According to TM, CuGa2AsS2 (I-4m2) (+1% uniaxial strain along [100]) (remark: doubtful: the gap is so narrow that the bands may be crossed or inverted) has a theoretical minimum vertical band gap of 0.114 eV.
According to HISS, wolframite-type MgMoO₄ (-3.6% biaxial strain in the (001) plane) has a theoretical minimum vertical band gap of 4.708 eV. In experiments on unstrained MgMoO4 (C2/m), the band gap is 4.97 eV (single crystal, optical absorption edge).
According to r2SCAN+rVV10, ScGaAl₂N₄ (Pmm2) has a theoretical minimum vertical band gap of 3.075 eV.
At the evGW@r2SCAN level, Ga₃BP₄ (R3m) (+2% uniaxial strain along [0001], other dimensions held) shows a theoretical minimum vertical band gap of 1.821 eV.
According to rev-vdW-DF2, SrAl₂S₂Se₂ (Cccm) (on the lattice of SrGa2S2Se2) has a theoretical minimum vertical band gap of 3.213 eV.
At the HSE03+SOC level, MoW₂N₆ (C222) (at 0.5 GPa) shows a theoretical minimum vertical band gap of 1.370 eV.
At the HSE level, BaSr₃Ag₄Sb₄ (C2/m) shows a theoretical minimum vertical band gap of 0.691 eV and a harmonic average of the effective mass of holes over crystal directions of 0.096 mₑ.
According to HSE, Ag₂TlBiCl₆ (R3) (+3% biaxial strain in the (0001) plane) has a theoretical minimum vertical band gap of 4.153 eV.
According to DD-RSH-CAM, NaLi₂ScP₂ (P-3m1) has a theoretical minimum vertical band gap of 2.011 eV.
At the r²SCAN level, CuAu-type CuInS₂ shows a theoretical minimum vertical band gap of 0.349 eV. In the lab, CuInS2 (chalcopyrite, I-42d) shows a band gap of 1.53 eV.
According to GGA-PBEsol, SiO₂ (C222₁) (+1.5% uniaxial strain along [001]) has a theoretical minimum vertical band gap of 5.599 eV. As measured, unstrained SiO2 (P42/mnm) has an optical gap of 8.75 eV (single crystal, 290 K, optical absorption threshold).
According to GGA-PBEsol, ordered Mg₀.₅Zn₀.₅Te (I-42d) (+1% biaxial strain in the (110) plane, other dimensions held) has a theoretical minimum vertical band gap of 1.661 eV.
According to SCAN+rVV10, LiAlSe2 (P-3m1) (on the lattice of LiAlS2) has a theoretical minimum vertical band gap of 3.350 eV. Measurements on unstrained LiAlSe2 (Pna21) find a band gap of 3.6 eV (powder, optical band gap).
At the GW (G0W0@r2SCAN) level, CdSnS₂ (C2/m) (-1.2% biaxial strain in the (001) plane) shows a theoretical minimum vertical band gap of 1.173 eV.
According to MGGAC, SrAgSb (P6₃/mmc) has a theoretical minimum vertical band gap of 1.130 eV.
According to GW (G0W0@HSE06), AgHg₂ScSe₄ (I-42m) (on the lattice of AgHg2AlSe4) has a theoretical minimum vertical band gap of 1.789 eV.